Formula & Space group & experimental value & Method & Remark & Result \\
\hline
Co & Fm-3m & saturation magnetisation = 1.759 T (γ); Co (cubic close-packed (fcc), nanocrystalline, Fm-3m): ordered moment = 1.8 μB (film, 21.6 nm, for Co, 300 K, SQUID magnetometry) & DFT-PBE & - & site magnetic moment (max.) 1.72 μ_B; saturation magnetization 1.76 T; absolute spin polarisation at the Fermi level 75 %; ferromagnetic stabilization energy relative to the lowest competing magnetic order 88 meV per magnetic atom \\
RbCaU2S4 & R-3m & - & DFT-PBE & - & site magnetic moment (max.) 2.31 μ_B; saturation magnetization 0.35 T; absolute spin polarisation at the Fermi level 80 %; ferromagnetic stabilization energy relative to the lowest competing magnetic order 0.0 meV per magnetic atom \\
Co3Ge & Pm-3m & - & DFT-r2SCAN & - & site magnetic moment (max.) 1.68 μ_B; absolute spin polarisation at the Fermi level 48 %; ferromagnetic stabilization energy relative to the lowest competing magnetic order 11 meV per magnetic atom \\
Cr$_2$Nb$_4$O$_{13}$ & C2/m & - & r²SCAN+U & the magnetic order is undecided & site magnetic moment (max.) 2.41 μ_B; ferromagnetic stabilization energy relative to the lowest competing magnetic order 0.0 meV per magnetic atom \\
K$_2$MnO$_3$ & Cmcm & - & r²SCAN+U & - & site magnetic moment (max.) 2.60 μ_B; saturation magnetization 0.00 T; ferromagnetic stabilization energy relative to the lowest competing magnetic order -90 meV per magnetic atom \\
K$_2$LiFeCl$_6$ & Fm$\bar{3}$m & - & r²SCAN+U & - & site magnetic moment (max.) 4.07 μ_B; saturation magnetization 0.00 T; ferromagnetic stabilization energy relative to the lowest competing magnetic order -10.1 meV per magnetic atom \\
Ba4Cu3TeO12 & R-3m & - & DFT-r2SCAN & - & site magnetic moment (max.) 0.91 μ_B; saturation magnetization 0.00 T; ferromagnetic stabilization energy relative to the lowest competing magnetic order -20 meV per magnetic atom \\
alpha-MnTe & P63/mmc & ordered moment = 5 μB (NiAs type, for Mn) & r²SCAN+rVV10 & - & site magnetic moment (max.) 4.35 μ_B; saturation magnetization 0.00 T; ferromagnetic stabilization energy relative to the lowest competing magnetic order -163 meV per magnetic atom \\
4H-barium manganite & - & BaMnO3 (P63cm): ordered moment = 1.31 μB (for Mn, at 1.7 K, by neutron diffraction, on a powder) & r²SCAN+U+rVV10 & - & site magnetic moment (max.) 2.55 μ_B; saturation magnetization 0.00 T; ferromagnetic stabilization energy relative to the lowest competing magnetic order -60 meV per magnetic atom \\
CeRh$_4$In$_3$ & P4/mmm & - & DFT-PBE & - & site magnetic moment (max.) 0.21 μ_B; saturation magnetization 0.02 T; absolute spin polarisation at the Fermi level 41 %; ferromagnetic stabilization energy relative to the lowest competing magnetic order 1 meV per magnetic atom \\
Hf$_3$Co$_2$RuSn$_3$ & P$\bar{6}$2m & - & DFT-r2SCAN & - & site magnetic moment (max.) 1.22 μ_B; saturation magnetization 0.00 T; absolute spin polarisation at the Fermi level 0.0 %; ferromagnetic stabilization energy relative to the lowest competing magnetic order -66 meV per magnetic atom \\
cobalt trifluoride (CoF$_3$) & Cmmm & CoF3 (rhombohedral VF3 type, R-3c): ordered moment = 4.4 μB (for Co, neutron diffraction) & DFT-HSE06 & - & site magnetic moment (max.) 3.23 μ_B; saturation magnetization 0.00 T; ferromagnetic stabilization energy relative to the lowest competing magnetic order -137 meV per magnetic atom \\
CrTcCl$_6$ & R$\bar{3}$ & - & r²SCAN+rVV10 & - & site magnetic moment (max.) 2.99 μ_B; saturation magnetization 0.07 T; absolute spin polarisation at the Fermi level 100 %; ferromagnetic stabilization energy relative to the lowest competing magnetic order -130 meV per magnetic atom \\
Na$_2$FeSe$_2$ & Ibam & - & r²SCAN+rVV10 & - & site magnetic moment (max.) 3.32 μ_B; saturation magnetization 0.00 T; ferromagnetic stabilization energy relative to the lowest competing magnetic order -12 meV per magnetic atom \\
Mn2VO4 & Fd-3m & - & DFT-r2SCAN & the magnetic order is undecided & site magnetic moment (max.) 4.08 μ_B; saturation magnetization 0.90 T; absolute spin polarisation at the Fermi level 100 %; ferromagnetic stabilization energy relative to the lowest competing magnetic order -17 meV per magnetic atom \\
full-Heusler Fe$_2$VGe & - & - & DFT-r2SCAN & - & site magnetic moment (max.) 1.81 μ_B; saturation magnetization 0.00 T; absolute spin polarisation at the Fermi level 0.0 % \\
CaFeO(PO$_4$) & P2$_1$/c & - & DFT-r2SCAN & - & site magnetic moment (max.) 3.64 μ_B; saturation magnetization 0.00 T; ferromagnetic stabilization energy relative to the lowest competing magnetic order -222 meV per magnetic atom \\
Ra$_3$BaCo$_4$O$_{12}$ & P$\bar{6}$m2 & - & r²SCAN+U & the magnetic order is undecided & site magnetic moment (max.) 0.98 μ_B; saturation magnetization 0.00 T; ferromagnetic stabilization energy relative to the lowest competing magnetic order 0.0 meV per magnetic atom \\
Li$_{10}$Mn$_2$O$_7$ & I$\bar{4}$m2 & - & DFT-r2SCAN & - & site magnetic moment (max.) 3.86 μ_B; saturation magnetization 0.00 T; ferromagnetic stabilization energy relative to the lowest competing magnetic order -242 meV per magnetic atom \\
iron vanadate (FeVO$_4$) & Imma & FeVO4 (P-1): ordered moment = 4.51 μB (for Fe, the largest of three sites, along the ellipse's major axis, at 2 K, by neutron diffraction) & r²SCAN+U & - & site magnetic moment (max.) 3.99 μ_B; saturation magnetization 0.00 T; ferromagnetic stabilization energy relative to the lowest competing magnetic order -17.7 meV per magnetic atom \\
TlCrO$_2$ & R$\bar{3}$m & - & DFT-PBEsol & - & site magnetic moment (max.) 2.17 μ_B; saturation magnetization 0.55 T; absolute spin polarisation at the Fermi level 86 % \\
Fe$_2$VO$_5$ & Cmc2$_1$ & - & r²SCAN+U & - & site magnetic moment (max.) 3.91 μ_B; saturation magnetization 0.00 T; ferromagnetic stabilization energy relative to the lowest competing magnetic order -98 meV per magnetic atom \\
K$_3$LiIrO$_4$ & C2/c & - & DFT-r2SCAN & - & site magnetic moment (max.) 1.18 μ_B; saturation magnetization 0.00 T; ferromagnetic stabilization energy relative to the lowest competing magnetic order -5 meV per magnetic atom \\
florenskyite (TiFeP) & - & - & r²SCAN+rVV10 & - & site magnetic moment (max.) 0.99 μ_B; saturation magnetization 0.00 T; absolute spin polarisation at the Fermi level 0.0 %; ferromagnetic stabilization energy relative to the lowest competing magnetic order -13 meV per magnetic atom \\